Calculated properties

Crystal	Symmetry	Case	Method	Remark	Result	lab value
Tl$_{2}$ZrSe$_{3}$	P2$_{1}$/m	-	r²SCAN	-	calculated largest energy gap near the Fermi level 0.722 eV; calculated electronic gap between occupied and empty levels 0.722 eV	-
ZrMoO$_{4}$	I4$_{1}$/amd	Ti dopant on a Zr site, site fraction 1/4	HSE06	-	calculated largest energy gap near the Fermi level 2.099 eV; calculated electronic gap between occupied and empty levels 2.099 eV; total spin magnetic moment of the cell 8 μ_B; largest local spin magnetic moment μ$_{spin}$ 1.434 μ_B	-
RhGaSe$_{3}$	-	neutral Ga monovacancy in a sheet, 20-atom host supercell	HSE06	-	calculated largest energy gap near the Fermi level 0.535 eV; calculated electronic gap between occupied and empty levels 0.074 eV; total spin magnetic moment of the cell 1 μ_B; largest local spin magnetic moment μ$_{spin}$ 0.396 μ_B	-
Ga4Al2AsSb5	P1	neutral Sb-on-Al antisite (site 2 of 2), 36-atom cell	HISS	-	calculated largest energy gap near the Fermi level 0.547 eV; calculated electronic gap between occupied and empty levels 0.496 eV	-
SrAg$_{6}$F$_{8}$	R$\bar{3}$	-	GW (G₀W₀@HSE06)	-	calculated largest energy gap near the Fermi level 3.433 eV; calculated electronic gap between occupied and empty levels 3.433 eV	-
Al$_{2}$S$_{3}$	-	atomically thin sheet	HSE06	-	calculated largest energy gap near the Fermi level 4.184 eV; calculated electronic gap between occupied and empty levels 4.184 eV	-
Sn$_{2}$Ge$_{2}$STe$_{3}$	Pm	-	HSE06	-	calculated largest energy gap near the Fermi level 0.851 eV; calculated electronic gap between occupied and empty levels 0.851 eV	-
BaPbOsO$_{6}$	P312	-	HSEsol	-	calculated largest energy gap near the Fermi level 0.930 eV; calculated electronic gap between occupied and empty levels 0.930 eV	-
Ca$_{2}$Ru$_{3}$O$_{8}$	P1	vanadium dopant on a Ru site (site 2 of 3), site fraction 1/6	r²SCANh	-	calculated largest energy gap near the Fermi level 1.165 eV; calculated electronic gap between occupied and empty levels 1.165 eV; total spin magnetic moment of the cell 5 μ_B; largest local spin magnetic moment μ$_{spin}$ 1.309 μ_B	-
Na$_{2}$HSI	P2$_{1}$/m	P dopant on a S site, site fraction 1/8	r²SCAN	-	calculated largest energy gap near the Fermi level 2.433 eV; calculated electronic gap between occupied and empty levels 0.846 eV	-
wolframite-type GaTaO4	P2/c	La substituting for Ta, 1 in 8	r²SCAN50	-	calculated largest energy gap near the Fermi level 3.129 eV; calculated electronic gap between occupied and empty levels 2.958 eV; total spin magnetic moment of the cell 2 μ_B; largest local spin magnetic moment μ$_{spin}$ 0.512 μ_B	undoped GaTaO4 (P2/c): band gap = 4.61 eV (powder, diffuse reflectance)
β-TaNO	P21/c	Sc substituting for Ta, 1 in 8	r²SCAN	-	calculated largest energy gap near the Fermi level 2.220 eV; calculated electronic gap between occupied and empty levels 0.000 eV	undoped TaNO (P21/c): band gap = 2.4 eV
CdS	P6$_{3}$mc	-	GW (G₀W₀@PBEsol)	-	calculated largest energy gap near the Fermi level 1.532 eV; calculated electronic gap between occupied and empty levels 1.532 eV	CdS (zincblende, F-43m): band gap = 2.4 eV (300 K, direct)
AuOCl	R$\bar{3}$	neutral O monovacancy, 36-atom host supercell	r²SCAN+rVV10	-	calculated largest energy gap near the Fermi level 0.820 eV; calculated electronic gap between occupied and empty levels 0.820 eV	-
Cs$_{3}$RbBr$_{4}$	Cmmm	Te dopant on a Br site (next to 5 Cs and 1 Rb), site fraction 1/16	HSE06	-	calculated largest energy gap near the Fermi level 2.558 eV; calculated electronic gap between occupied and empty levels 1.301 eV; total spin magnetic moment of the cell 1 μ_B	-
H$_{3}$OBr	R3m	Cl dopant on an O site, site fraction 1/9	HSE06+D3(BJ)	-	calculated largest energy gap near the Fermi level 5.262 eV; calculated electronic gap between occupied and empty levels 0.000 eV	-
Ba$_{3}$SeF$_{3}$	R$\bar{3}$	Te dopant on a Se site, site fraction 1/4	GGA-PBEsol	-	calculated largest energy gap near the Fermi level 1.931 eV; calculated electronic gap between occupied and empty levels 0.277 eV	-
ScAlTiO5	Cmc21	-	LDA	-	calculated largest energy gap near the Fermi level 3.262 eV; calculated electronic gap between occupied and empty levels 3.262 eV	-
Mg$_{3}$Cd$_{2}$Zn$_{3}$O$_{8}$	Cm	-	HSE06	-	calculated largest energy gap near the Fermi level 2.139 eV; calculated electronic gap between occupied and empty levels 2.139 eV	-
Na$_{3}$Sr$_{3}$P$_{2}$Sb	P31m	C dopant on a P site, site fraction 1/6	HSE06	doubtful	calculated largest energy gap near the Fermi level 0.836 eV	-
LaNbO$_{4}$	I4$_{1}$/a	Ga dopant on a Nb site, site fraction 1/8	r²SCAN	-	calculated largest energy gap near the Fermi level 4.160 eV; calculated electronic gap between occupied and empty levels 0.000 eV	undoped LaNbO4 (monoclinic fergusonite, C2/c): band gap = 4.35 eV (powder, UV-vis diffuse reflectance)
Ge$_{2}$SSe	-	neutral Se monovacancy in a sheet, 32-atom host supercell	HSE06	-	calculated largest energy gap near the Fermi level 1.249 eV; calculated electronic gap between occupied and empty levels 1.249 eV	-
ilmenite-type ZnSnO$_{3}$	-	Y dopant on a Sn site, site fraction 1/8	r²SCAN+D3(BJ)-ATM	-	calculated largest energy gap near the Fermi level 2.175 eV; calculated electronic gap between occupied and empty levels 0.000 eV	undoped ZnSnO3 (R-3): band gap = 3.7 eV (powder, optical absorption)
Sn4S3Se5	P3m1	As substituting for Se (site 2 of 5), 1 in 15	HSE06+D3(BJ)	doubtful: a missing or small moment may come from starting with too little spin, or none	calculated largest energy gap near the Fermi level 0.833 eV; total spin magnetic moment of the cell 0.000 μ_B; largest local spin magnetic moment μ$_{spin}$ 0.000 μ_B	-
γ-GaSe	R3m	vanadium dopant on a Ga site (site 2 of 2), 25% V-doped	B3LYP	-	calculated largest energy gap near the Fermi level 0.525 eV; calculated electronic gap between occupied and empty levels 0.525 eV; total spin magnetic moment of the cell 2 μ_B; largest local spin magnetic moment μ$_{spin}$ 2.084 μ_B	undoped GaSe (R3m): band gap = 2.0 eV
Sc3InGa2N6	Amm2	-	TPSS	-	calculated largest energy gap near the Fermi level 0.852 eV; calculated electronic gap between occupied and empty levels 0.852 eV	-
Mg$_{2}$SeTe	R3m	Bi dopant on a Se site, site fraction 1/16	HSE06	doubtful	calculated largest energy gap near the Fermi level 1.231 eV	-
LaHfNO$_{2}$	I2$_{1}$2$_{1}$2$_{1}$	neutral La monovacancy, 30-atom host supercell	PBEsol0	-	calculated largest energy gap near the Fermi level 2.622 eV; calculated electronic gap between occupied and empty levels 0.585 eV; total spin magnetic moment of the cell 3 μ_B; largest local spin magnetic moment μ$_{spin}$ 0.462 μ_B	undoped LaHfNO2 (Pnma): band gap = 3.35 eV
In3Ga4PAs6	R3m	-	PBE0	-	calculated largest energy gap near the Fermi level 1.220 eV; calculated electronic gap between occupied and empty levels 1.220 eV	-
beta-FeSi$_{2}$	-	Ta dopant on a Fe site (site 2 of 2), site fraction 1/16	LDA	doubtful: the moment doesn't fit the electron count, so bands are partly filled on this k-mesh	calculated largest energy gap near the Fermi level 0.376 eV; calculated electronic gap between occupied and empty levels 0.000 eV	undoped FeSi2 (β, Cmce): band gap = 0.86 eV (quasidirect)
MgCd$_{3}$Se$_{4}$	P3m1	neutral Mg monovacancy, 32-atom host supercell	HSE06	-	calculated largest energy gap near the Fermi level 1.024 eV; calculated electronic gap between occupied and empty levels 0.550 eV; total spin magnetic moment of the cell 2 μ_B; largest local spin magnetic moment μ$_{spin}$ 0.393 μ_B	-
CuInGa$_{4}$Se$_{8}$	P$\bar{4}$2m	-	r²SCAN	-	calculated largest energy gap near the Fermi level 0.686 eV; calculated electronic gap between occupied and empty levels 0.686 eV	-